Calculations on rhombohedral In4GaAsSb4 (R3m) with vdW-DF-cx yield an average volume per atom of 33.1 A^3/atom.
With BLYP, we obtain for InGaO3 (R-3) an average volume per atom of 12.2 A^3/atom. Measurements on InGaO3 (P63/mmc) find a volume of 11.42 Å³/atom (diffraction).